Simulation summary

Ruddlesden-Popper FeO4Sr2, spins up-up-down-down by PBEsol -> density of electronic states g(E) within roughly 0.4 eV on either side of the Fermi level 0.325 states/eV per atom, highest spin moment of any atom 2.795 μ_B [measured: FeO4Sr2 (I4/mmm): ordered moment 3.5 μB (for Fe, the largest in a cycloid that falls to 1.9 μB, at 1.8 K, by neutron diffraction, on a powder)]
Cd2Y [#63] by vdW-DF3-opt2 -> formation energy -0.3 eV/atom
BrINa2 [#123], P2/m order with 67% unlike pairs by MACE-MPA-0 (machine-learned potential) -> ΔE relative to the R-3m configuration 6.777 meV per atom
CGaTaZr [#156] by PBEsol -> formation energy -0.7 eV/atom
BiIn4P2Sb [#25] by PET-OMat-S (machine-learned potential) -> G_H 19.65 GPa, isotropic Young's modulus in the Voigt–Reuss–Hill (VRH) scheme 50.96 GPa, Hill-averaged Poisson ratio 0.297, isotropic aggregate V_P 3.510 km s⁻¹, polycrystalline transverse sound velocity 1.888 km s⁻¹, Debye temperature (elastic) 197.5 K
Fe5CoRh2 [I4/mmm], -2.25% biaxial strain in the (001) plane by LDA -> volume per atom 12 A^3/atom
Ti5Co6Ni [Immm], +0.75% shear strain between [010] and [100] by EAM (force field) (remark: doubtful: it relaxed to a cell whose proportions differ from the given one's by over 8%) -> strain energy per atom 0.234 meV per atom, shear stress τ 0.725 GPa
Zr3Rh2PdAlIn2 [Amm2], +2% biaxial strain in the (001) plane, other dimensions held by r²SCAN -> avg. NN distance r_NN 2.691 Å, shortest bond length from Al to its first coordination sphere 2.528 Å, maximum first-shell Al–neighbour separation r_max 3.146 Å
S3Sb [#2] by rVV10 -> volume per atom 27 A^3/atom
I6NbRb2 [#225] by rSCAN -> formation energy -1.2 eV/atom
Cu2O3Sr [#59] by PBEsol -> a 3.922 Å, length of lattice vector b 11.44 Å, unit cell dimension c 3.500 Å, D_calc 5.559 g/cc, avg. NN distance r_NN 2.007 Å, shortest bond length from Cu to its first coordination sphere 1.885 Å
4H-Ge [P63/mmc], +1% uniaxial strain along [0001] by HSEsol -> computed lowest direct bandgap 0.623 eV
Al2AsIn3Sb4 [#44] by SevenNet-0 (machine-learned potential) -> Debye temperature (elastic) 180.2 K
Co3Cu2Ni [#99], +1% biaxial strain in the (001) plane by SCAN+rVV10 -> density of electronic states g(E) within roughly 0.2 eV on either side of the Fermi level 0.630 states/eV per atom, spin polarization around the Fermi energy -56.03 %, highest spin moment of any atom 1.898 μ_B
Au2In3Zn [#224], on the lattice of Au2Al3Zn by optPBE-vdW (remark: doubtful) -> density of electronic states g(E) within roughly 0.4 eV on either side of the Fermi level 0.320 states/eV per atom
Au7Cu2In2 [#71], +3% biaxial strain in the (001) plane, other dimensions held by r²SCAN (remark: doubtful) -> strain energy per atom 23.29 meV per atom
Nb3SSe7Ti [#156] by rVV10 -> computed energy band gap 0.0 eV
AgAuCl6Cs2 [#139], +0.8% uniaxial strain along [001] by rSCAN -> direction-averaged hole mass m_h (harmonic mean) 0.375 m0
Ag7Al [#47] by r²SCAN -> formation energy 0.0 eV/atom
CrHf3Se8 [#164] by HSE06 -> computed energy band gap 0.0 eV
AgAl2CuPd4 [#166] by EAM (force field) (remark: without LO-TO splitting) -> highest-frequency Γ mode without LO–TO splitting 243 1/cm
Pb4STe3 [P4/mmm], +1% uniaxial strain along [001] by HSE06 -> computed lowest direct bandgap 0.584 eV, strain energy per atom 1.139 meV per atom, uniaxial stress (tension positive) 1.083 GPa
dicobalt germanide (Co2Ge) [#189] by r²SCAN+rVV10 -> volume per atom 12 A^3/atom
Hf4Mn [#72], -0.5% biaxial strain in the (001) plane by r²SCAN -> total magnetic moment per atom 0.2 Bohr magnetons per atom
Al2Co3Mn2Ni [#115] by r²SCAN -> total magnetic moment per atom 1.1 Bohr magnetons per atom
Fe4CoIn2 [R-3m], +0.75% uniaxial strain along [0001] by PBEsol -> total magnetic moment per atom 1.4 Bohr magnetons per atom
AlMg2NaS3Se [#8], +2% biaxial strain in the (010) plane by GLLB-SC -> electron effective mass m* 0.31 m0
MoNbSe8Ti2 [#8], +1% biaxial strain in the (100) plane by HSE06 -> density of electronic states g(E) within roughly 0.4 eV on either side of the Fermi level 0.177 states/eV per atom, spin polarization around the Fermi energy 11.99 %, highest spin moment of any atom 0.521 μ_B
GaN3ScY [#44], at 5 GPa by PBEsol -> electron effective mass m* 0.33 m0
Pt3Ni3Zn2 [Pmmm] by mBEEF (remark: doubtful: it includes the strain energy of another functional's geometry) -> formation energy -0.3 eV/atom
BiCs6S6Sb [#160] by PBEsol -> Debye temperature (elastic) 96.95 K
C10H6I2N2O4 [#2] by HSE06+D3 -> volume per atom 14 A^3/atom